Calculated properties

With PBEsol, we obtain for monoclinic Cs4BiSb3N4 (space group Cm, #8) a bulk modulus of 11 GPa. Calculations on B2PAs (space group P-4m2) with SOGGA11 (remark: without LO-TO splitting) yield an ω_max(Γ) of 751 cm-1. Calculations on SiGe4C (space group P3m1) (at 4.5 GPa) with HSE06 (remark: without LO-TO splitting) yield an ω_max(Γ) of 683 cm-1. With PBEsol, we obtain for monoclinic Ta2Nb7 (space group C2/m, #12) an average volume per atom of 17.6 Å3/atom. With r²SCAN, we obtain for ilmenite-type magnesium metagermanate (space group R-3, #148) (+3% biaxial strain in (10-10), no Poisson relaxation) a lowest zone-centre optic mode frequency (negative when imaginary) of 184.8 cm-1. With PBEsol, we obtain for orthorhombic SbTaO4 (space group Cmc21, #36) (remark: without LO-TO splitting) an ω_max(Γ) of 894 cm-1. With PET-OMat-S (machine-learned potential), we obtain for TiAgCu4 (space group F-43m) (+3% shear strain between [001] and [110]) a strain energy of 2.624 meV per atom and a shear stress τ of 2.084 GPa. With PBEsol, we obtain for triclinic Sb4Te4SeS3 (space group P1, #1) a polycrystalline transverse sound velocity of 1.444 km s⁻¹ and a θD from elastic constants of 157.1 K. Calculations on trigonal TaNb2TiC4 (space group P3m1, #156) with PET-OMat-S (machine-learned potential) yield a lowest zone-centre optic mode frequency (negative when imaginary) of 104.1 cm-1. Calculations on rhombohedral aluminium oxide (space group R3m, #160) with HSE06 yield a calculated electronic band gap of 6.06 eV. Experiment gives Al2O3 (hR10, R-3c) a band gap of 8.7 eV (ceramic, >99% purity). With LDA, we obtain for trigonal CdZrSeO6 (space group P312, #149) (remark: without LO-TO splitting) an ω_max(Γ) of 679 cm-1. With PBEsol, we obtain for face-centered cubic platinum (+1% uniaxial deformation along [001]) a ρλ figure of merit for basal-plane transport of 3.433 10⁻¹⁶ Ω m², a ρλ product along [001] of 3.498 10⁻¹⁶ Ω m², a strain energy of 0.790 meV per atom and an applied uniaxial stress (σ > 0 for tension) of 1.681 GPa. Calculations on cubic ScPtCuIn (space group F-43m, #216) with HSE06 (remark: without LO-TO splitting) yield an ω_max(Γ) of 228 cm-1. Calculations on Cr4Ru (space group I4/m) (+2% biaxial strain in the (001) plane) with WC yield a calculated electronic band gap of 0.00 eV. With HSE06, we obtain for ZnCd4SSeTe3 (space group Cm) an average volume per atom of 30.4 Å3/atom. Calculations on rhombohedral Ir4P4TeSe3 (space group R3, #146) with HSE06 yield a lowest zone-centre optic mode frequency (negative when imaginary) of 126.0 cm-1. Calculations on Cd3MgS3Te (space group R3m) with PBEsol yield a lowest zone-centre optic mode frequency (negative when imaginary) of 45.74 cm-1. With PBEsol, we obtain for trigonal B3As2Sb (space group P3m1, #156) ((10-10) plane strained biaxially by -1.5%) a lowest zone-centre optic mode frequency (negative when imaginary) of 96.60 cm-1, a κl,avg (300 K) of 331.9 W/(m·K), a κph(300 K) perpendicular to the c axis of 404.1 W/(m·K), a c-axis lattice thermal conductivity at 300 K of 187.5 W/(m·K) and a κl,avg (300 K, no isotope scattering) of 389.3 W/(m·K). With HSE06, we obtain for MoAlSb (space group I4mm) an average volume per atom of 16.8 Å3/atom. Calculations on RbAg2AuS2 (space group C2/m) (-0.8% biaxial strain in the (010) plane) with r²SCAN yield a unit-cell edge length a of 10.29 Å, a unit cell dimension b of 5.821 Å, a unit-cell edge length c of 5.634 Å, a ρ of 5.535 g/cm3, a mean distance to the closest neighbouring atom of 2.564 Å and a shortest Rb–neighbor distance in the first coordination shell of 3.573 Å. With PET-OMat-S (machine-learned potential), we obtain for rhombohedral InAl4P5 (space group R3m, #160) an average volume per atom of 21.9 Å3/atom. Calculations on hexagonal LiCaScF6 (space group P-6, #174) with r²SCAN (remark: doubtful) yield a me* of 4.60 m₀. Calculations on rhombohedral V4Cr (space group R-3m, #166) (shear strain of +2.25% between the [11-20] and [0001] directions) with LDA yield an electronic DOS in a window of about ±0.2 eV centered on the Fermi energy of 1.394 states/eV per atom, a strain energy of 1.612 meV per atom and a shear stress τ of 1.793 GPa. With PET-OMat-S (machine-learned potential), we obtain for cubic PdAuIn2 (space group Fm-3m, #225) a bulk modulus of 102 GPa. Calculations on monoclinic W6AlGa2C3 (space group Cm, #8) with SG4 yield a heat of formation of 0.01 eV per atom. With r²SCAN, we obtain for zinc-blende indium(III) phosphide an average volume per atom of 25.7 Å3/atom. When InP (F-43m) is measured, the volume is 25.41 Å³/atom (diffraction). With vdW-DF3-opt2, we obtain for rhombohedral cesium hexafluoroiodate(V) (space group R-3, #148) ((10-10) plane strained biaxially by -2%) a strain energy of 2.363 meV per atom and a half-trace of the in-plane stress tensor (compression negative) of -0.888 GPa. Calculations on zinc-blende ZnSe (space group F-43m) (-1.5% uniaxial strain along [001]) with r²SCAN yield a lowest zone-centre optic mode frequency (negative when imaginary) of 204.7 cm-1, a mean electronic dielectric constant ε∞ of 6.406 and a long-wavelength refractive index n∞ averaged over polarisation directions of 2.531. Experiment gives unstrained ZnSe (F-43m) a refractive index of 2.4 (mean value). Experiment gives unstrained ZnSe (cubic, F-43m) an electronic permittivity of 5.9. Calculations on hexagonal Ti4AuInC2 (space group P-6m2, #187) with r²SCAN yield a heat of formation of -0.79 eV per atom. With LDA, we obtain for trigonal LiMgTeI (space group P3m1, #156) a calculated Eg^dir of 2.474 eV. With LDA, we obtain for rhombohedral Cs2Sn2O3 (space group R-3m, #166) a heat of formation of -1.65 eV per atom. Calculations on hexagonal KLuO2 (space group P63/mmc, #194) (shear strain of +2.25% between the [1-100] and [11-20] directions) with B3PW91 yield a calculated electronic band gap of 5.64 eV.